- Y3LuO3S3 in Pm: DFT (PBEsol) density 5.356 g/cm³, mean nearest-neighbour distance 2.357 angstrom, lattice parameter along the a axis 6.348 angstrom, unit cell dimension b 3.726 angstrom, c 7.706 angstrom, conventional-cell β 94.73 deg
- GeSnSi2O8 in Pmmm: DFT (PBE) density 5.383 g/cm³, mean nearest-neighbour distance 1.847 angstrom, lattice parameter along the a axis 2.886 angstrom, unit cell dimension b 6.297 angstrom, c 6.374 angstrom, average distance between Si and its 6 nearest neighbours 1.866 angstrom
- Si2GeO6 in C222: r2SCAN meta-GGA density 2.856 g/cm³, mean nearest-neighbour distance 1.623 angstrom, lattice parameter along the a axis 5.119 angstrom, unit cell dimension b 9.024 angstrom, c 5.658 angstrom, average distance between Si and its 4 nearest neighbours 1.610 angstrom
- In6PNAs2Sb2 in P1: DFT (PBE) density 5.519 g/cm³, mean nearest-neighbour distance 2.481 angstrom, lattice parameter along the a axis 7.437 angstrom, unit cell dimension b 7.446 angstrom, c 7.477 angstrom, average distance between P and its 4 nearest neighbours 2.610 angstrom
- KLi4TaO5 in P-1: DFT (PBEsol) density 4.579 g/cm³, mean nearest-neighbour distance 1.989 angstrom, lattice parameter along the a axis 5.783 angstrom, unit cell dimension b 5.892 angstrom, c 8.149 angstrom, average distance between Ta and its 5 nearest neighbours 1.971 angstrom
- Nb3Mn8Al in P3m1: DFT (PBE) density 8.012 g/cm³, mean nearest-neighbour distance 2.471 angstrom, lattice parameter along the a axis 4.765 angstrom, c 7.855 angstrom, average distance between Nb and its 16 nearest neighbours 2.836 angstrom
- Ti6AlTlN2 in Fm-3m: DFT (PBE) density 6.247 g/cm³, mean nearest-neighbour distance 2.259 angstrom, lattice parameter along the a axis 8.345 angstrom, average distance between Tl and its 12 nearest neighbours 2.950 angstrom, average distance between Al and its 12 nearest neighbours 2.950 angstrom
- LiSbO3 in R-3: r2SCAN meta-GGA density 5.217 g/cm³, mean nearest-neighbour distance 1.993 angstrom, lattice parameter along the a axis 5.206 angstrom, c 14.38 angstrom, average distance between Sb and its 6 nearest neighbours 1.997 angstrom [lab value: c = 14.57 Å (powder)]